WMoN2 in P-3m1 | PET-OMat-S (machine-learned potential) (remark: without LO-TO splitting) | highest-frequency Γ mode without LO–TO splitting 565 cm^-1
ordered In0.5Al0.5P0.5As0.5 in #25, +2% axial strain along [100] at fixed cross-section | PBE | m_e* 0.10 mₑ
InScAl2O6 in #14 | PBEsol | calculated electronic band gap 2.6 eV
PdCo2Ni in #11, -1% biaxial strain parallel to (100) | PBEsol | average volume per atom 11 A^3/atom
MgCdZn6O8 in Cm, +1% biaxial strain in the (001) plane | PBEsol | directional harmonic mean hole mass ⟨1/m_h*⟩⁻¹ 0.437 mₑ | strain energy 1.234 meV/atom | mean in-plane stress σ_∥ (positive = tensile) 1.651 GPa
SiCO4 in #65, under an applied pressure of 4 GPa | GW (G0W0 from PBE) | calculated E_g^dir 3.883 eV
B3 MgO | r²SCAN | average volume per atom 12 A^3/atom [lab value: MgO (Fm-3m): volume 9.34 Å³/atom (296 K, diffraction)]
CeRhAg2In3 in #115 | MACE-MPA-0 (machine-learned potential) | lowest q = 0 optical phonon frequency ν_opt (minus sign if imaginary) 28.88 cm^-1
HgTe in #154, +1% biaxial strain parallel to (0001) | r²SCAN (remark: without LO-TO splitting) | highest-frequency Γ mode without LO–TO splitting 180 cm^-1 [lab value: HgTe (zinc blende, F-43m): highest zone-centre phonon 116 cm⁻¹ (film, 1.5 K, resonant Raman scattering)]
PtPb4 in #125, under an applied pressure of 6 GPa | PBE | average volume per atom 26 A^3/atom [lab value: PtPb4 (P4/nbm) at ambient pressure: volume 26.55 Å³/atom (diffraction)]
LiCuBr2 in #115, +0.75% biaxial strain parallel to (001) | PBE+D3 (remark: doubtful: it relaxed to a cell whose proportions differ from the given one's by over 8%) | calculated electronic band gap 1.3 eV
PbHgS2 in P-4m2 | PBE | enthalpy of formation -0.2 eV atom⁻¹